MgZrPdAl (F-43m)
functional: PET-OMat-S (machine-learned potential)
lowest optical phonon at the zone centre (negative if imaginary): 100.5 cm⁻¹

ordered MnCo₂In₁.₅Ga₁.₅ (I4/mmm)
functional: PBEsol
net moment: 0.4 μB/atom

Pd₂B (C2/m), on the lattice of Ni2B
functional: r2SCAN
computed band gap: 0.0 eV

Ag₂AlBTeSe₃ (P1)
functional: PBEsol
mean electron mass: 0.15 m_e

Sr2Sb2O2S3 (C2/m)
functional: r²SCAN+rVV10
mean electron mass: 0.38 m_e

Mg₄GeSe₄S (Cm)
functional: PET-OMAD-S (machine-learned potential)
volume: 20 Å³/atom

ScRhSe (F4̄3m)
functional: MACE-MPA-0 (machine-learned potential)
remark: without LO-TO splitting
top optical phonon: 178 cm-1

zincblende CdS (F4̄3m)
functional: WC
remark: without LO-TO splitting
top optical phonon: 254 cm-1
lab value: CdS (F-43m): highest zone-centre phonon = 246 cm⁻¹ (film, 4.1 nm, 100 K, in situ resonant Raman)

Ca₃Ga₂O₆ (I4/mmm), at 3 GPa
functional: MS-PBEl
volume: 12 Å³/atom

K₂Cd₂OSe₂ (C2/m)
functional: LDA
energy of formation: -1.1 eV/atom

Cs₅AuO₂Te (P4/mmm)
functional: LDA
shear modulus (Hill average): 9.11 GPa
Young's modulus (Hill average): 24.31 GPa
elastic constant C11: 42.47 GPa
elastic constant C12: 10.90 GPa
elastic constant C13: 15.40 GPa

HfPdAgAl (F4̄3m)
functional: r2SCAN
density of states within about 0.2 eV of the Fermi level: 0.364 states/eV per atom
mean Fermi velocity: 5.538 10⁵ m/s
Drude plasma energy (mean over directions): 4.289 eV
resistivity times mean free path, ρλ (mean over directions): 15.84 10⁻¹⁶ Ω m²